Crystal & Symmetry & Case & Theory & Remark & Result & expt. \\
\hline
Ag$_{2}$Cu$_{3}$NiSn$_{2}$ & Amm2 & - & PBEsol & - & density of states within about 0.4 eV of the Fermi level 0.386 states/eV per atom & - \\
WMoSe$_{3}$Te & P3m1 & neutral tellurium-on-tungsten antisite, 24 atoms per supercell, pure elements as reference & PBE & doubtful: it includes the strain energy of another functional's geometry & formation energy 5.24 eV & - \\
WS$_{2}$ & P6$_{3}$/mmc & sheet, 2L & HSE06@PBE & - & electron affinity 3.60 eV & WS2 (R3m): electron affinity = 3.62 eV (film, 1 layer, inverse photoemission with UPS) \\
YScNb$_{2}$O$_{8}$ & P2 & neutral niobium self-interstitial, 24 atoms per supercell, pure elements as reference & PBEsol & - & formation energy 2.84 eV & - \\
L12 AuAg$_{3}$ & Pm-3m & - & PBE+D4 & - & density of states within about 0.2 eV of the Fermi level 0.272 states/eV per atom & - \\
TaWN2 & Pmm2 & - & optB86b-vdW & - & density of states within about 0.4 eV of the Fermi level 0.397 states/eV per atom & - \\
Ge$_{3}$Si$_{2}$C & P3m1 & neutral silicon-on-carbon antisite, 24 atoms/cell & LAK & - & density of states within about 0.4 eV of the Fermi level 0.083 states/eV per atom & - \\
Sn$_{2}$AsPCl$_{2}$ & Pm & - & rVV10 & - & volume 30.1 Å³/atom & - \\
Mg$_{5}$Al$_{2}$ & C2/m & - & PBE & - & volume 21.5 Å³/atom & - \\
In$_{2}$Ga$_{3}$AlP$_{6}$ & Cm & cadmium on the indium site (site 2 of 2), doped with 25% cadmium & SCAN & - & computed widest gap near the Fermi level 1.117 eV; computed gap between filled and empty levels 0.000 eV & - \\
WMo3O12 & Cm & - & rev-vdW-DF2 & doubtful & mean electron effective mass 0.84 m_e & - \\
ordered InTe$_{0.25}$Se$_{0.25}$S$_{0.5}$ & Pm & - & rev-vdW-DF2 & - & hole mass (harmonic mean over directions) 0.143 m_e & - \\
KI & Pm-3m & tellurium on the iodine site, substitution level 1/16 & PBE+D4 & doubtful: it includes the strain energy of another functional's geometry & substitution energy 2.86 eV & - \\
TaW$_{2}$Mo (010) & Cmm2 & film thickness 6.8 Å & r2SCAN & - & density of states within about 0.2 eV of the Fermi level 0.875 states/eV per atom & - \\
15R-ZnS (11-20) & - & film thickness 7.6 Å & PBEsol & - & surface energy 0.50 J/m2 & - \\
HfPdSi & Pnma & neutral palladium-on-hafnium antisite, 24 atoms per supercell, pure elements as reference & PBEsol & doubtful: it includes the strain energy of another functional's geometry & formation energy 2.16 eV & - \\
PtO$_{2}$ & P6$_{3}$mc & sheet, number of layers: 1 & HSE06@PBE & - & computed smallest direct gap 3.714 eV & - \\
ordered TaAs$_{0.5}$P$_{0.5}$ & Imm2 & neutral tantalum self-interstitial, 36 atoms per supercell, pure elements as reference & r2SCAN & doubtful: it includes the strain energy of another functional's geometry & formation energy 6.75 eV & - \\
BiSbTe3 & P21/m & - & PET-OMat-S+D3(BJ) (machine-learned potential) & - & volume 32.9 Å³/atom & - \\
TaHf2NbSi4 & Pmmm & - & r2SCAN & - & volume 16.4 Å³/atom & - \\
CaMg$_{2}$ & P6$_{3}$/mmc & - & PBE+D3(BJ) & doubtful & density of states within about 0.4 eV of the Fermi level 0.720 states/eV per atom & - \\
GeSb$_{2}$Se$_{2}$Te$_{2}$ (10-11) & R-3m & film thickness 3.5 Å & r2SCAN & - & mean distance to the nearest neighbour 2.765 Å; distance between the film's outermost nuclei 3.664 Å; shortest distance between two atoms 2.702 Å & - \\
TaSiC2 & P63mc & - & PBEsol & - & volume 12.2 Å³/atom & - \\
ordered Sn$_{0.5}$Si$_{0.5}$O$_{2}$ & Pc & neutral oxygen vacancy defect (site 2 of 4), 24 atoms per supercell, pure elements as reference & r2SCAN & - & formation energy 3.57 eV & - \\
low cristobalite (SiO$_{2}$) & - & (100) surface, film thickness 10.1 Å & HSE06 & - & computed smallest direct gap 3.925 eV & bulk SiO2 (P42/mnm): optical gap = 8.75 eV (single crystal, 290 K, optical absorption threshold) \\
MgO & Fm-3m & (110) surface, 10.4 Å film & LAK & - & ionization energy 4.92 eV & MgO (Fm-3m): ionisation energy = 6.7 eV (MIES) \\
cubic InN & - & neutral nitrogen vacancy defect, N-rich case, periodic cell with 32 atoms & PBE+D3(BJ) & doubtful: it includes the strain energy of another functional's geometry & formation energy 1.39 eV & - \\
CdI2-type PtSe$_{2}$ & - & sheet, 3L & LDA & doubtful & density of states within about 0.2 eV of the Fermi level 0.176 states/eV per atom & - \\
γ-CuCl (110) & - & film thickness 7.5 Å & PET-OMAD-S+D3(BJ) (machine-learned potential) & - & surface energy 0.27 J/m2 & - \\
MgHgZnTe3 & P3m1 & neutral Hg vacancy, 24-atom cell & WC & doubtful & net spin moment of the cell 0.274 μB; largest spin moment on one atom 0.026 μB & - \\
ordered Sc$_{0.6}$In$_{0.4}$N (100) & C2/m & film thickness 18.4 Å & PET-OMAD-S (machine-learned potential) & - & surface energy 2.41 J/m2 & - \\
NaAlF$_{4}$ & Cmcm & - & PBEsol & - & formation energy -3.35 eV/atom & - \\